Simulation summary

ZnCo3N (space group Pm-3m)
functional: r2SCAN+rVV10
density of electronic states g(E) within roughly 0.4 eV on either side of the Fermi level: 0.608 states/eV per atom
spin polarisation in the vicinity of the Fermi level: -48.81 %
max. atomic spin moment m_s: 1.217 μB

CsCl-type TlY (space group Pm-3m, #221)
functional: PET-OMAD-S (machine-learned potential)
mean atomic volume: 26.0 Å3/atom
experiment: volume = 26.39 Å³/atom (diffraction)

W2MnSe4Te2 (space group P3m1, #156)
functional: r2SCAN+rVV10
remark: not the ground state
mean atomic volume: 22.9 Å3/atom

KIrSe2 (space group R3m, #160)
functional: mBEEF
average electron effective mass: 0.38 m0

Ti3Nb3Pt2 (space group Pmm2)
functional: HSE06
calculated band gap E_g: 0.00 eV

pyrite-type SiO2 (space group Pa-3, #205)
functional: AM05
remark: without LO-TO splitting
ω_max(Γ): 808 cm-1
experiment: SiO2 (P42/mnm): highest zone-centre phonon = 966.2 cm⁻¹ (Raman)

AgTl2AsTe2 (space group I-4m2)
functional: r²SCAN
lowest zone-center optical phonon frequency (negative if imaginary): 23.63 cm-1

MgTiPtIr (space group F-43m, #216)
functional: WC
heat of formation: -0.74 eV atom⁻¹

VP2 (space group C2/m, #12), +1.6% [001] uniaxial strain, lateral dimensions fixed
functional: GGA-PBEsol
remark: without LO-TO splitting
ω_max(Γ): 449 cm-1

Ga3Al2P3Sb2 (space group Imm2, #44), -3% (001) biaxial strain
functional: GGA-PBEsol
mean atomic volume: 22.5 Å3/atom

Sr2K2AsPO8 (space group Amm2, #38)
functional: r2SCAN+D3(BJ)
average electron effective mass: 0.51 m0

Al4PAs3 (space group P3m1, #156), lattice fixed to that of Ga4PAs3
functional: HSE06
calculated minimum direct band gap: 2.632 eV

BaSr3Li3AgAs4 (space group Cm)
functional: PET-MAD-S 1.6 (machine-learned potential)
G_VRH: 33.35 GPa
polycrystalline Young's modulus (Hill): 79.91 GPa
maximum zone-centre vibrational frequency of the computational cell: 416.2 cm-1
formation energy referenced to the Imm2 phases of Ba4Li3AgAs4 and Sr4Li3AgAs4: 3.953 meV atom⁻¹
polycrystalline Poisson's ratio ν (Hill average): 0.198
polycrystalline longitudinal sound velocity: 4.384 km/s

Sr4CdHgP2As2 (space group Pm)
functional: HSE06
average electron effective mass: 0.12 m0

SrNiLiGa (space group R3m, #160)
functional: PET-OMat-S (machine-learned potential)
heat of formation: -0.29 eV atom⁻¹

MnPd2Pb (space group Fm-3m)
functional: r²SCAN
mean atomic volume: 17.3 Å3/atom